K2NiF4-type dibarium stannate, Cd_{Sn}, 1 of 5 replaced
functional: HSE
theoretical widest gap near the Fermi level: 2.991 eV
theoretical gap between filled and empty levels: 0.442 eV
net spin moment of the cell: 2 μB
largest spin moment on one atom: 0.337 μB

CaB2SnO6 [R-3], neutral Ca vacancy, 40-atom cell
functional: MS0
theoretical widest gap near the Fermi level: 4.259 eV
theoretical gap between filled and empty levels: 0.000 eV

monoclinic YWN3 [No. 6], O_{N} (site 2 of 3), 1 of 21 replaced
functional: GGA-PBEsol
theoretical widest gap near the Fermi level: 0.292 eV
theoretical gap between filled and empty levels: 0.000 eV

tetragonal YNbO4 [I41/a], Bi substituting for Nb, 1 in 8
functional: DD-RSH-CAM
theoretical widest gap near the Fermi level: 4.824 eV
theoretical gap between filled and empty levels: 4.824 eV
experiment: undoped YNbO4 (C2/c): band gap = 4.1 eV (powder, absorption edge and luminescence excitation)

monoclinic Ge11Si [No. 5], As_{Ge} (site 4 of 8), 1 of 33 replaced
functional: HSE
theoretical widest gap near the Fermi level: 0.491 eV
theoretical gap between filled and empty levels: 0.000 eV

monoclinic In5Al2Sb7 [No. 8], Sn_{In} (site 1 of 5), 1 of 15 replaced
functional: r²SCAN
theoretical widest gap near the Fermi level: 0.208 eV
theoretical gap between filled and empty levels: 0.000 eV

α-copper(II) orthovanadate, Ir_{V}, 1 of 4 replaced
functional: M06-SX
remark: doubtful
theoretical widest gap near the Fermi level: 2.569 eV
theoretical gap between filled and empty levels: 2.569 eV
net spin moment of the cell: 2 μB
largest spin moment on one atom: 0.790 μB
experiment: undoped Cu3V2O8 (P-1): band gap = 2.18 eV (powder, diffuse reflectance)

monoclinic In4Al3P5Sb2 [No. 8], Ga_{Al} (site 3 of 3), 16.7% Ga substitution
functional: r²SCAN
theoretical widest gap near the Fermi level: 0.891 eV
theoretical gap between filled and empty levels: 0.891 eV

trigonal ordered Ga0.125Al0.875Sb [No. 156], In_{Al} (site 3 of 7), 1 of 21 replaced
functional: BEEF-vdW
theoretical widest gap near the Fermi level: 0.561 eV
theoretical gap between filled and empty levels: 0.561 eV

monoclinic CaCdI4 [No. 12], I_{Ca}^0, calculated in a cell of 36 atoms
functional: HSE06+D3(BJ)
theoretical widest gap near the Fermi level: 1.381 eV
theoretical gap between filled and empty levels: 1.189 eV
net spin moment of the cell: 3 μB
largest spin moment on one atom: 1.193 μB

rhombohedral ScZn3InO6 [No. 160], Au_{Zn} (site 3 of 3), 1 of 9 replaced
functional: DFT-LDA
remark: doubtful
theoretical widest gap near the Fermi level: 0.260 eV

enargite-type copper selenophosphate, Nb_{Cu} (site 1 of 2), 1 of 12 replaced
functional: evGW0@r2SCAN
theoretical widest gap near the Fermi level: 0.280 eV
theoretical gap between filled and empty levels: 0.280 eV
experiment: undoped Cu3PSe4 (Pmn21): band gap = 1.35 eV (optical band gap)